Simulation summary

Within r2SCAN, A15 V3Au (Pm-3n) is found to have a cell volume per atom of 14.6 Å³ per atom. Measurements on V3Au (Pm-3m) find a volume of 15.57 Å³/atom (diffraction).
Pd3PbSbS2 (R-3m) was studied in r2SCAN, where its cell volume per atom equals 21.0 Å³ per atom.
tetragonal EuPO<sub>4</sub> (europium(III) phosphate) (No. 141) was studied in PBEsol, where its energy to promote an f electron to empty band states (Hubbard-I limit) equals 9.0 eV.
Within r2SCAN+U, tetragonal LiFeO<sub>2</sub> (lithium iron dioxide) (No. 122) is found to have a total magnetic moment per atom of 0.00 μ_B/atom.
monoclinic Bi<sub>2</sub>AuCuK<sub>4</sub> (No. 12) was studied in r2SCAN+rVV10, where its modulus of rigidity equals 8 GPa and its elastic modulus (E) equals 22 GPa.
rhombohedral Hg<sub>3</sub>AsO<sub>4</sub>I (No. 146) was studied in an optimally tuned hybrid with spin-orbit coupling, where its theoretical electronic band gap equals 2.72 eV.
orthorhombic MnSmCsSe<sub>3</sub> (No. 63) was studied in r2SCAN+rVV10, where its cell volume per atom equals 31.2 Å³ per atom. In experiments on it, the volume is 31.32 Å³/atom (153 K, diffraction).
Within r2SCAN+U fit to orders, triclinic FeCoF<sub>6</sub> (No. 2) is found to have a magnon band width W<sub>mag</sub> (fit to spin configurations) of 101 meV, a paramagnetic Curie temperature θ<sub>p</sub> by total-energy mapping of magnetic orders of -745 K, a magnon speed from a fit to the energies of magnetic configurations of 27.9 km s⁻¹ and a mean-field T_N from exchange constants fitted to magnetic orderings of 730 K.
monoclinic KRuP<sub>2</sub>O<sub>8</sub> (No. 12) was studied in r2SCAN, where its density equals 3.29 g/cm³ and its cohesive energy E<sub>c</sub> equals 5.05 eV/atom.
tetragonal SnF<sub>4</sub> (tin tetrafluoride) (No. 139) was studied in r2SCAN+rVV10, where its modulus of rigidity equals 44.7 GPa and its elastic modulus (E) equals 108 GPa.
HoRhCuSi2 (I-4m2) was studied in r2SCAN, where its density equals 8.14 g/cm³, its E<sub>hull</sub> (compound itself excluded from the hull) equals 61 meV atom⁻¹ and its DOS(E<sub>F</sub>) equals 0.59 per eV per atom.
Within r2SCAN, tetragonal Al<sub>2</sub>Pt<sub>2</sub>La (No. 139) is found to have a cell volume per atom of 19.7 Å³ per atom.
Li2NiO2 (P-3m1) was studied in r2SCAN, where its modulus of rigidity equals 81 GPa and its elastic modulus (E) equals 202 GPa.
cubic HgTlF<sub>3</sub> (No. 221) was studied in r2SCAN, where its heat of formation equals -1.70 eV/atom.
Within r2SCAN+U, orthorhombic Li<sub>3</sub>CrO<sub>4</sub> (lithium chromate(V)) (No. 31) is found to have a heat of formation of -2.17 eV/atom.
Within PBE, monoclinic BaSeO<sub>3</sub> (barium selenite) (No. 14) is found to have a density of 4.55 g/cm³ and a cohesive energy E<sub>c</sub> of 4.65 eV/atom.
Within r2SCAN+U, monoclinic MoCrAc<sub>2</sub>O<sub>6</sub> (No. 11) is found to have a heat of formation of -3.05 eV/atom.
rhombohedral Al(SeO<sub>3</sub>)Br·6H<sub>2</sub>O (No. 146) was studied in r2SCAN+rVV10, where its E<sub>hull</sub> (compound itself excluded from the hull) equals 23 meV atom⁻¹.
tetragonal Mo<sub>4</sub>KO<sub>3</sub>N<sub>3</sub> (No. 115) was studied in PBE, where its heat of formation equals -1.04 eV/atom.
orthorhombic CaPtC<sub>2</sub>N<sub>2</sub> (No. 63) was studied in r2SCAN, where its heat of formation equals -0.45 eV/atom.
trigonal Mn<sub>2</sub>NiF<sub>6</sub> (No. 162) was studied in PBE, where its total magnetic moment per atom equals 0.89 μ_B/atom.
monoclinic Be<sub>2</sub>NaKF<sub>6</sub> (No. 12) was studied in r2SCAN, where its total magnetic moment per atom equals 0.00 μ_B/atom.
tetragonal CsCl<sub>2</sub>F (No. 123) was studied in HSE06, where its theoretical electronic band gap equals 4.10 eV.
Within r2SCAN+rVV10, Np2BrCl7 (P1) is found to have a heat of formation of -2.11 eV/atom.